First-principles data

We ran PBEsol on cubic ZrAgCu₄ (F-43m) and found that its cell parameter a is 6.905 angstrom. Experiment gives ZrAgCu4 (F-43m) a = 6.96 Å (polycrystal, X-ray powder diffraction).